Calculated properties

compound  space group  case  experimental value  theory  remark  atomic volume [A^3/atom]
V2HfN  P4/nmm  -  -  MS1  -  12.7
Al2Te5  Cmc2_1  -  -  r2SCAN+D3(BJ)  -  32.9
Hg2Be2Se3S  Pm  -  -  optPBE-vdW  -  22.6
ZnCd3Te3S  Pmm2  -1% [001] uniaxial strain  -  PET-OMat-S (machine-learned potential)  -  31.6
NbTaGeSi3  P4mm  -  -  HSEsol  -  14.6
HgNa4P2  R-3m  -  volume 26.32 Å³/atom (diffraction)  PBEsol  -  25.9
PbTa2O6 (lead metatantalate)  C2/m  -  -  SevenNet-l3i5 (machine-learned potential)  -  15.3
InAu3  Pmmn  -2% [001] uniaxial strain  unstrained InAu3 (Pmmn): volume 17.98 Å³/atom (diffraction)  r²SCAN  -  18.4
MoScC2  P6_3/mmc  -  -  SG4  -  10.8
Ga3Ba2Si  P-6m2  -  -  r2SCAN+SOC  -  27.8
Hg2MgTe3  Imm2  4 GPa  -  PBEsol  -  31.4
La2Sr3O5Te  P4/mmm  -  -  SevenNet-l3i5 (machine-learned potential)  doubtful: it relaxed to a cell whose proportions differ from the given one's by over 8%  22.7